Within r2SCAN, BaMgAsF [P4/nmm] is found to have a V/N of 23.2 A^3/atom.
hafnium disulphide [No. 227] was studied in SG4, where its V/N equals 22.0 A^3/atom.
Within SevenNet-0 (machine-learned potential), Mn4AlSnC2 [P-6m2] (remark: not the ground state) is found to have a V/N of 11.9 A^3/atom.
Ge2 Hf2 Pt1 [No. 12] was studied in PBEsol, where its V/N equals 17.4 A^3/atom.
Within r2SCAN, PdAu [Pmma] is found to have a V/N of 16.2 A^3/atom.
Within SevenNet-l3i5 (machine-learned potential), Mo1 Ni3 Pt3 [No. 176] is found to have a V/N of 13.7 A^3/atom.
Within r2SCAN+D3(BJ)-ATM, Mg4In5Ga [P-1] is found to have a V/N of 22.2 A^3/atom.
Mg2 Pt1 Sn1 [No. 123] was studied in LDA, where its V/N equals 18.7 A^3/atom.
Within PBEsol, Au3 Sn2 Sr1 [No. 12] is found to have a V/N of 22.5 A^3/atom.
Br3 Ca2 Cd1 Sb1 [No. 123] was studied in PBEsol, where its V/N equals 30.6 A^3/atom.
CsNa5Bi2 [P3m1] was studied in PBEsol, where its V/N equals 36.3 A^3/atom.
Ca1 Ge1 N4 Si1 Zn1 [No. 82] was studied in N12, where its V/N equals 11.7 A^3/atom.
Within HSE06, zinc(II) oxide [No. 87] is found to have a V/N of 14.3 A^3/atom. As measured, ZnO (P63mc) has a volume of 11.90 Å³/atom (298 K, diffraction).
Within r2SCAN, Ni1 Os1 Si4 Y2 [No. 6] is found to have a V/N of 17.1 A^3/atom.
In2Ga2Te3S3 [Cm] was studied in rev-vdW-DF2, where its V/N equals 27.3 A^3/atom.
Y3AsSb2 [Fmmm] was studied in PBEsol, where its V/N equals 27.0 A^3/atom.
Within PBEsol, Ba2SrAu3In9 [Fmm2] is found to have a V/N of 26.6 A^3/atom.
Cu2 Mg1 Pd3 [No. 164] was studied in r2SCAN, where its V/N equals 13.8 A^3/atom.
Ag4 Hf1 Zn5 [No. 123] was studied in PBEsol, where its V/N equals 15.6 A^3/atom.
Cs2ThI2Br4 [I4/mmm] was studied in PET-OMat-S (machine-learned potential), where its V/N equals 46.7 A^3/atom.
Within SevenNet-0 (machine-learned potential), yttrium orthotantalate [No. 109] is found to have a V/N of 13.6 A^3/atom. When YTaO4 (P2/c) is measured, the volume is 12.25 Å³/atom (diffraction).
ordered BaS₀.₅Te₀.₅ [No. 59] was studied in PBEsol, where its V/N equals 36.7 A^3/atom.
Within MACE-MPA-0 (machine-learned potential), Al1 As2 Ga1 In4 P4 [No. 8] is found to have a V/N of 25.5 A^3/atom.
Within WC, Ag1 Pd1 Sr1 [No. 74] is found to have a V/N of 21.0 A^3/atom.